Computed values

Task: estimate the DFT-HSE06 result for alpha-spodumene (AlLiSi<sub>2</sub>O<sub>6</sub>) (remark: without LO-TO splitting).
Answer: highest phonon wavenumber at q = 0 (without LO–TO splitting) 1113 cm^-1

Task: estimate the r2SCANh result for orthorhombic Ti<sub>3</sub>GeO<sub>8</sub> (C222) (remark: without LO-TO splitting).
Answer: highest phonon wavenumber at q = 0 (without LO–TO splitting) 845 cm^-1

Task: estimate the DFT-r2SCAN result for monoclinic V<sub>3</sub>AgO<sub>8</sub> (P2<sub>1</sub>/m) (remark: without LO-TO splitting).
Answer: highest phonon wavenumber at q = 0 (without LO–TO splitting) 1012 cm^-1

Q: What does r2SCAN+U give for orthorhombic VAl<sub>2</sub>O<sub>5</sub> (Cmcm) (remark: without LO-TO splitting)?
A: The highest phonon wavenumber at q = 0 (without LO–TO splitting) is 911 cm^-1.

Q: What does DFT-r2SCAN give for orthorhombic InGdO<sub>3</sub> (Pnma) (remark: without LO-TO splitting)?
A: The highest phonon wavenumber at q = 0 (without LO–TO splitting) is 618 cm^-1.
When InGdO3 (P63cm) is measured, the highest zone-centre phonon is 607 cm⁻¹ (powder, Raman scattering).

Task: estimate the B3LYP result for tetragonal HfBa<sub>2</sub>O<sub>4</sub> (I4/mmm) (remark: without LO-TO splitting).
Answer: highest phonon wavenumber at q = 0 (without LO–TO splitting) 535 cm^-1

Q: What does r2SCAN+U give for monoclinic V<sub>3</sub>CaO<sub>8</sub> (P2<sub>1</sub>/m) (remark: without LO-TO splitting)?
A: The highest phonon wavenumber at q = 0 (without LO–TO splitting) is 963 cm^-1.

Task: estimate the r2SCAN+U result for monoclinic Ba<sub>2</sub>MnO<sub>6</sub>H<sub>6</sub> (P2<sub>1</sub>/c) (remark: without LO-TO splitting).
Answer: highest phonon wavenumber at q = 0 (without LO–TO splitting) 3715 cm^-1